Compound & Space group & System & Method & Result & experimental value \\
\hline
IrCo2TiSi5 & P3m1, No. 156 & - & MS-PBEl & density of states within about 0.2 eV of the Fermi energy 0.494 states/eV per atom & - \\
Pb3SnRb4Br12 & I4/m, No. 87 & - & r2SCAN & calculated minimum vertical band gap 1.860 eV & - \\
TiTaSe4 & C2/m & on the lattice of HfTaSe4 & MS-PBEl & density of states within about 0.2 eV of the Fermi energy 0.472 states/eV per atom & - \\
delta′-NbN & P63/mmc & +3.38% shear strain between [0001] and [1-100] & r2SCAN & calculated bandgap energy 0.00 eV & unstrained NbN (Fm-3m): band gap = 0 eV (a metal, no gap) \\
CuVTe2 & P21/m, No. 11 & - & PBEsol & E_form -0.22 eV/atom & - \\
ordered In0.75Ga0.25Te0.75Se0.25 & Cm, No. 8 & uniaxial strain ∥ [010]: +1.5% & PBEsol & mean atomic volume 27.0 Å³ per atom & - \\
LiSc2NbO6 & R3 & - & MS2 & calculated bandgap energy 4.28 eV & - \\
CdCu2SiTe4 & Aem2, No. 39 & - & PBEsol & mean atomic volume 27.4 Å³ per atom & - \\